Simulation summary

Calculations on CuAl6 (C2/m) (at 10 gigapascals) with DFT (r2SCAN) yield a maximum first-shell bond length around aluminum of 2.759 Å and a change in cell volume of -8.038 %.
Calculations on rock-salt titanium monocarbide with optB88-vdW yield a volume of 10.2 Å³/atom. Experimentally, it has a volume of 10.13 Å³/atom (diffraction).
Calculations on CoNiAs (Pnma) with hybrid DFT (HSE06) (remark: doubtful: it includes the strain energy of another functional's geometry) yield an energy relative to the P-62m phase of -54.92 meV atom⁻¹.
With rev-vdW-DF2, we obtain for SnF3Br (Pmmn) a formation enthalpy of -1.97 eV atom⁻¹.